Computed values

TASK gives Al3GaAs4 in P3m1, no. 156 a calculated bandgap of 2.20 eV. As measured, Ga0.25Al0.75As (alloy, F-43m) has a band gap of 2.0 eV (300 K, indirect, Schottky barrier photoresponse).
HSE gives BiTaLu2O8 in C2, no. 5 a calculated bandgap of 2.93 eV.
RS-DDH gives NaRbH2 in Amm2, no. 38 a calculated bandgap of 4.56 eV.
GGA-PBEsol predicts that ZnSrO2 in R-3m, no. 166 (-1.2% biaxial strain in the (0001) plane) has a calculated bandgap of 2.39 eV. In experiments on ZnSrO2 (Pnma), the band gap is 3.95 eV (nanostructure, optical absorption edge).
HSE gives AlAgO2 in P63/mmc, no. 194 a calculated bandgap of 2.88 eV. When AlAgO2 (orthorhombic β, Pna21) is measured, the band gap is 2.95 eV.
HSE12s+SOC gives InSbSe4 in C2/m a calculated bandgap of 0.00 eV.
r²SCAN predicts that Sr2Ba2P2O in I4/mmm, no. 139 (+2% biaxial strain in the (001) plane) has a calculated bandgap of 0.98 eV.
HSE06+D3 predicts that Ca4ClF3At4 in I-42m has a calculated bandgap of 3.98 eV.
HISS gives Rh9VHf2 in P-3m1, no. 164 a calculated bandgap of 0.00 eV.
TM gives Sn2ZnCdSb4 in I-4, no. 82 a calculated bandgap of 0.00 eV.
HSEsol predicts that Ge2SnN4 in R3m has a calculated bandgap of 2.23 eV.
PBE0 gives In2NP in P3m1, no. 156 (at 1 GPa) a calculated bandgap of 0.41 eV.